| Compound | Space group | expt. | Functional | Result |
|---|---|---|---|---|
| K2RuCl2F4 | C2/m | - | r2SCAN | calculated direct band gap 0.67 eV |
| cesium strontium fluoride | R-3c | - | HSE06 | calculated direct band gap 8.50 eV; bandgap calculated with spin–orbit coupling (SOC) 8.45 eV |
| HfMgNa2O4 | P2/m | - | HSE06 | calculated direct band gap 5.70 eV; bandgap calculated with spin–orbit coupling (SOC) 5.69 eV; calculated lowest direct energy gap with spin–orbit effects 5.69 eV |
| CuAgP2O6 | C2/c | - | HSE06 | calculated direct band gap 3.37 eV; bandgap calculated with spin–orbit coupling (SOC) 3.29 eV |
| AlYbLiCl6 | P-31c | - | HSE06 | calculated direct band gap 3.39 eV; bandgap calculated with spin–orbit coupling (SOC) 2.75 eV; calculated lowest direct energy gap with spin–orbit effects 2.75 eV |
| C32H26N2O12 | P-1 | - | HSE06 | calculated direct band gap 1.64 eV; bandgap calculated with spin–orbit coupling (SOC) 1.64 eV |
| RbNiAsF6 | P3 | - | HSE06 | calculated direct band gap 5.55 eV |
| Ga2Te2S | Cc | - | HSE06 | calculated direct band gap 2.25 eV; bandgap calculated with spin–orbit coupling (SOC) 2.04 eV; calculated lowest direct energy gap with spin–orbit effects 2.04 eV |
| VK2Cl4 | I4/mmm | - | r2SCAN+U+rVV10 | calculated direct band gap 2.94 eV |
| YAgKBr6 | C2 | - | HSE06 | calculated direct band gap 1.28 eV |
| AgHg2NpO6 | P-1 | - | HSE06 | calculated direct band gap 1.79 eV; bandgap calculated with spin–orbit coupling (SOC) 1.50 eV; calculated lowest direct energy gap with spin–orbit effects 1.52 eV |
| RbBeCmF6 | P21/m | - | HSE06 | calculated direct band gap 7.55 eV; bandgap calculated with spin–orbit coupling (SOC) 6.56 eV |
| C15H12N2O2S | P21 | - | HSE06 | calculated direct band gap 3.76 eV; bandgap calculated with spin–orbit coupling (SOC) 3.70 eV |
| BiNiO3 | P21/m | BiNiO3 (triclinic distorted perovskite, P-1): band gap 1.1 eV (powder, soft X-ray emission and absorption) | HSE06 | calculated direct band gap 1.51 eV; bandgap calculated with spin–orbit coupling (SOC) 1.50 eV |
| Cs2KGaF6 | Fm-3m | - | HSE06 | calculated direct band gap 8.69 eV; bandgap calculated with spin–orbit coupling (SOC) 8.68 eV |
| MoNF3 | P-1 | - | HSE06 | calculated direct band gap 3.79 eV; bandgap calculated with spin–orbit coupling (SOC) 3.76 eV |